Simulation summary

In the lab, BF3 (P-1) shows a volume of 14.54 Å³/atom (diffraction). tetragonal BF3 [P41212, tetragonal] was studied in r2SCAN+D4, where its cell volume per atom equals 13.1 A^3/atom. In experiments on PbBr2 (Pnma), the volume is 30.32 Å³/atom (diffraction). cotunnite-type PbBr2 [Pnma] was studied in optB86b-vdW, where its cell volume per atom equals 30.4 A^3/atom. Within r²SCAN, perovskite SrCeO3 is found to have a cell volume per atom of 15.9 A^3/atom. tetragonal Na7O2I3 [I4/mmm, tetragonal] was studied in r²SCAN, where its cell volume per atom equals 22.8 A^3/atom. cubic Ba2ScBi6 [Fm-3m, cubic] was studied in r2SCAN+rVV10, where its cell volume per atom equals 33.9 A^3/atom. HBr2 [P21/c] was studied in r2SCAN+rVV10, where its cell volume per atom equals 24.9 A^3/atom. Within r²SCAN, rhombohedral Na3AuSe2 [R-3c, rhombohedral] is found to have a cell volume per atom of 25.8 A^3/atom. RbOsCl6 [C2/c] was studied in r2SCAN+rVV10, where its cell volume per atom equals 25.7 A^3/atom. SrLaNiO4 [Cmmm] was studied in r2SCAN+U, where its cell volume per atom equals 13.0 A^3/atom. Within r²SCAN, orthorhombic LaBeH5 [Imm2, orthorhombic] is found to have a cell volume per atom of 8.6 A^3/atom. rhombohedral Nb2Ni3Al [R-3m, rhombohedral] was studied in r²SCAN, where its cell volume per atom equals 13.4 A^3/atom. Li2SrCa2O4 [R-3m] was studied in r²SCAN, where its cell volume per atom equals 12.7 A^3/atom.